{"formula": "ordered Ga0.8Al0.2N", "sg": "I-4m2", "case": "+1.5% equibiaxial strain in (100)", "xc": "GFN1-xTB (tight binding)", "E_strain [meV atom⁻¹]": 3.501, "average in-plane stress (σxx + σyy)/2 (tensile > 0) [GPa]": 2.845}
{"formula": "Ge5C3", "sg": "P-43m", "xc": "GFN1-xTB (tight binding)", "bulk modulus [GPa]": 121}
{"formula": "NiAs-type BeTe", "sg": "P63/mmc", "xc": "PBE", "mean density of states in a window of roughly ±0.2 eV centred on EF [states/eV per atom]": 0.161, "mean carrier speed at the Fermi energy [10⁵ m/s]": 5.624, "energy relative to zinc blende [meV atom⁻¹]": 488.3}
{"formula": "monoclinic HfO2", "sg": "P21/c", "case": "uniaxial [100] strain of -3%", "xc": "PBE", "calculated direct band gap [eV]": 4.127, "measured": "unstrained HfO2 (monoclinic, P21/c): smallest direct gap 5.61 eV (powder, 300 K, diffuse reflectance)"}
{"formula": "GaZn", "sg": "P4/mmm", "case": "on the lattice of AgZn", "xc": "PBE", "remark": "without LO-TO splitting", "highest-frequency Γ mode without LO–TO splitting [1/cm]": 138}
{"formula": "InAlTe3", "sg": "Cm", "xc": "PBE+D3(BJ)", "length of lattice vector a [Å]": 7.150, "b lattice parameter [Å]": 4.099, "lattice parameter c [Å]": 9.834, "theoretical density [g cm⁻³]": 6.045, "mean NN distance [Å]": 2.768, "lattice angle β of the conventional cell [degrees]": 90.22}
{"formula": "WC-type ZrS", "sg": "P-6m2", "xc": "PBEsol", "theoretical density [g cm⁻³]": 5.918, "mean NN distance [Å]": 2.612, "length of lattice vector a [Å]": 3.413, "lattice parameter c [Å]": 3.428, "mean distance between the zirconium site and the 6 closest atoms [Å]": 2.612, "measured": "a = 3.446, c = 3.445 Å (powder)"}
{"formula": "As2S3", "sg": "C2/m", "xc": "PBE+D3(BJ)", "theoretical density [g cm⁻³]": 3.989, "mean NN distance [Å]": 2.382, "length of lattice vector a [Å]": 12.86, "b lattice parameter [Å]": 3.575, "lattice parameter c [Å]": 8.958, "lattice angle β of the conventional cell [degrees]": 95.87, "measured": "As2S3 (orpiment, P21/c): density 3.49 g/cm³ (from X-ray cell)"}
{"formula": "ordered KTa0.5Nb0.5O3", "sg": "Fm-3m", "xc": "HSE06", "calculated VBM–CBM gap [eV]": 3.10, "measured": "KTa0.5Nb0.5O3 (alloy): band gap 3.6 eV"}
{"formula": "Zn2HfSnO6", "sg": "R3", "case": "biaxially strained by +1.6% in the (10-10) plane, cell otherwise fixed", "xc": "MACE-MPA-0 (machine-learned potential)", "E_strain [meV atom⁻¹]": 6.068, "average in-plane stress (σxx + σyy)/2 (tensile > 0) [GPa]": 5.147}
{"formula": "ordered Ta0.5Nb0.5As", "sg": "Imm2", "case": "+1% equibiaxial strain in (001)", "xc": "r²SCAN", "calculated VBM–CBM gap [eV]": 0.00}
{"formula": "RuCo2TiSi8", "sg": "Pmmm", "case": "on the lattice of RuCo2NiSi8", "xc": "r²SCAN", "calculated VBM–CBM gap [eV]": 0.00}
{"formula": "GeSc2S2Te2", "sg": "Imm2", "xc": "PBE", "cell volume per atom [Å³/atom]": 25.2}
{"formula": "ordered MnSe0.5Te0.5", "sg": "P2/m", "case": "uniaxial [001] strain of +3%", "xc": "PBEsol+U", "total magnetic moment per atom [μ_B/atom]": 0.00}
{"formula": "ordered Al0.5In0.5GaS3", "sg": "R3", "case": "strained +5.4% in shear between [0001] and [1-100]", "xc": "HSE06@PBE", "calculated direct band gap [eV]": 2.069}
{"formula": "Pt2GeSi", "sg": "P4/mmm", "xc": "LAK", "mean density of states in a window of roughly ±0.2 eV centred on EF [states/eV per atom]": 0.465, "mean carrier speed at the Fermi energy [10⁵ m/s]": 6.547}